## Ga2Al2PAs3 (space group P-4m2), +1% biaxial strain in the (001) plane
GFN1-xTB (tight binding) results
strain energy per atom: 1.223 meV atom⁻¹
mean in-plane stress (negative in compression): 0.831 GPa

## GaAl2N3 (space group Cm, No. 8)
DFT-LDA results
electron band mass: 0.28 m_0

## Pt4Co2Ge3 (space group Amm2, No. 38), +0.5% biaxial strain in the (001) plane
DFT (PBE) results
mean atomic volume: 15 Å3/atom

## NiPtCu6 (space group Fm-3m, No. 225)
r2SCAN meta-GGA results
mean atomic volume: 12 Å3/atom

## Si8C7Ge (space group Pm, No. 6), +2.25% uniaxial strain along [001], other dimensions held
PET-OMat-S (machine-learned potential) results
strain energy per atom: 6.261 meV atom⁻¹
uniaxial tensile stress (negative in compression): 7.546 GPa

## Nb3Co3SnGeSi2 (space group Pm, No. 6), +2% uniaxial strain along [100]
r2SCAN+rVV10 results
remark: doubtful: the cells may differ in a second way, such as a distortion that only some of them made, so their differences needn't come from the stated change
electronic density of states near the Fermi level (within about 0.2 eV): 0.794 states/eV per atom

## BN (boron nitride) (space group Fmm2, No. 42), at 4 GPa
rev-vdW-DF2 results
mean atomic volume: 8 Å3/atom
measured: BN (F-43m) at ambient pressure: volume 5.91 Å³/atom (diffraction)

## MoBiBr (space group P-6m2, No. 187)
DFT-LDA results
heat of formation: 0.1 eV/atom

## Ge3Si3C (space group Cm), +2% uniaxial strain along [001]
DFT-LDA results
electronic density of states near the Fermi level (within about 0.4 eV): 0.077 states/eV per atom

## GaAlBSb3 (space group Cm)
DFT-LDA results
heat of formation: 0.3 eV/atom

## K6ZnSe4 (space group P63mc, No. 186), -0.75% biaxial strain in the (0001) plane
r2SCAN meta-GGA results
electron band mass: 0.32 m_0

## InBAsSb (space group R3m, No. 160)
DFT (PBE) results
remark: without LO-TO splitting
ω_max(Γ): 581 1/cm

## CsCl-type iron monoaluminide, at 2.5 GPa
DFT (PBEsol) results
electronic density of states near the Fermi level (within about 0.2 eV): 1.060 states/eV per atom
Fermi-surface average of v_F: 3.299 10⁵ m/s
spin polarisation near the Fermi level: -70.99 %
maximum spin magnetic moment on a single atom: 0.681 μ_B
orientationally averaged unscreened plasma frequency: 5.982 eV
ρ_0λ averaged over transport directions: 5.887 10⁻¹⁶ Ω m²
measured: FeAl (Pm-3m) at ambient pressure: ordered moment 0 μB (for Fe)

## Pt3Pd5Ge8 (space group Pm, No. 6)
MACE-MPA-0 (machine-learned potential) results
bulk modulus K: 123 GPa

## NbMoS2Se2 (space group P3m1, No. 156)
GFN1-xTB (tight binding) results
remark: doubtful: it relaxed to a cell whose proportions differ from the given one's by over 8%
electronic density of states near the Fermi level (within about 0.4 eV): 0.612 states/eV per atom

## WVS2Se2 (space group P3m1, No. 156)
PBE+D3(BJ) results
heat of formation: -0.8 eV/atom